Computed values

* TiNaKF₆ (P312), neutral K self-interstitial, cell size N_atoms = 27: r²SCAN computed largest energy gap near the Fermi level 5.448 eV, computed HOMO-LUMO energy gap ΔE_HL 0.000 eV
* TaBiCa₂O₆ (R3̄): HSE06 computed largest energy gap near the Fermi level 3.465 eV, computed HOMO-LUMO energy gap ΔE_HL 3.465 eV
* ZnHg₂Cd₂S₅ (F222), Hg-site Al, 1/6 substitution: HSE06 computed largest energy gap near the Fermi level 1.511 eV, computed HOMO-LUMO energy gap ΔE_HL 0.000 eV
* GaIn₃Se₂S₂ (P3m1): HSE06+D3(BJ) computed largest energy gap near the Fermi level 1.414 eV, computed HOMO-LUMO energy gap ΔE_HL 1.414 eV
* Ga₂MnS₃Te (P1): PBEsol computed largest energy gap near the Fermi level 0.569 eV, computed HOMO-LUMO energy gap ΔE_HL 0.569 eV
* Zn₂CaP₂ (P3̄m1): mBJ computed largest energy gap near the Fermi level 1.471 eV, computed HOMO-LUMO energy gap ΔE_HL 1.471 eV
* CaP₄ (P2₁/c), neutral P vacancy (3-fold site), cell size N_atoms = 30: HSE06 computed largest energy gap near the Fermi level 0.932 eV, computed HOMO-LUMO energy gap ΔE_HL 0.932 eV, total spin magnetic moment of the cell 1 Bohr magnetons, maximum local spin moment 0.264 Bohr magnetons
* CaSr₂BaTe₄ (P2/m): HSE06 computed largest energy gap near the Fermi level 2.360 eV, computed HOMO-LUMO energy gap ΔE_HL 2.360 eV
* karrooite (MgTi2O5) (Cmcm), Cu substituting for Ti, 8.33% Cu: PBE0 (remark: doubtful) computed largest energy gap near the Fermi level 2.384 eV; vs experiment: undoped MgTi2O5 (Cmcm): band gap 3.6 eV (298 K)
* TlRbClBr (P4/mmm): HSE06 computed largest energy gap near the Fermi level 3.750 eV, computed HOMO-LUMO energy gap ΔE_HL 3.750 eV
* Zn₃Hg₂Se₅ (Cm), Zn-site Ga (site 1 of 3), 1/9 substitution: HSE06 computed largest energy gap near the Fermi level 0.361 eV, computed HOMO-LUMO energy gap ΔE_HL 0.000 eV
* Sn₂Hf₂S₅Se₃ (Pm): HSE06+D3(BJ) computed largest energy gap near the Fermi level 1.280 eV, computed HOMO-LUMO energy gap ΔE_HL 1.280 eV
* FrSbO3 (P-1), neutral Sb vacancy, 30-atom cell: HSE06 computed largest energy gap near the Fermi level 1.563 eV, computed HOMO-LUMO energy gap ΔE_HL 1.563 eV, total spin magnetic moment of the cell 5 Bohr magnetons, maximum local spin moment 0.825 Bohr magnetons
* MgO₂ (Pa3̄): LDA computed largest energy gap near the Fermi level 3.784 eV, computed HOMO-LUMO energy gap ΔE_HL 3.784 eV; vs experiment: MgO2 (Pa-3): optical gap 4.41 eV (nanostructure, UV-Vis absorption)
* CdZn4SeTe4 (Cm), Hg substituting for Cd, 1 in 5: PBEsol computed largest energy gap near the Fermi level 0.903 eV, computed HOMO-LUMO energy gap ΔE_HL 0.903 eV
* AlAuClBr₃, sheet: PBEsol computed largest energy gap near the Fermi level 3.115 eV, computed HOMO-LUMO energy gap ΔE_HL 3.115 eV
* TaCu₂KSe₄ (Pm): DD-r²SCANH computed largest energy gap near the Fermi level 2.945 eV, computed HOMO-LUMO energy gap ΔE_HL 2.945 eV
* H₂FePO₅ (C2/c): r²SCAN (remark: not the ground state) computed largest energy gap near the Fermi level 1.163 eV, computed HOMO-LUMO energy gap ΔE_HL 1.163 eV
* sodalite-type Al₆Ca₄O₁₃, O-site S (3-fold site), 1/26 substitution: HSE12s computed largest energy gap near the Fermi level 5.000 eV, computed HOMO-LUMO energy gap ΔE_HL 5.000 eV
* Zn₃Hg₂Se₂Te₃ (Cm): r²SCAN computed largest energy gap near the Fermi level 0.317 eV, computed HOMO-LUMO energy gap ΔE_HL 0.317 eV
* TlKS (P2₁/m): LDA computed largest energy gap near the Fermi level 1.391 eV, computed HOMO-LUMO energy gap ΔE_HL 1.391 eV
* In₇P₂As₄Sb (Cm): B3PW91 (remark: doubtful: the k-mesh, or the interpolation on it, may be too coarse) computed largest energy gap near the Fermi level 0.571 eV, computed HOMO-LUMO energy gap ΔE_HL 0.571 eV
* Mg2Pb2S3Se (Pm), neutral Cu interstitial, 32-atom cell: HSE06 computed largest energy gap near the Fermi level 1.220 eV, computed HOMO-LUMO energy gap ΔE_HL 0.000 eV
* WHgO₄ (C2/c), Hg-site Ga, 1/4 substitution: HSE06 computed largest energy gap near the Fermi level 3.424 eV, computed HOMO-LUMO energy gap ΔE_HL 0.000 eV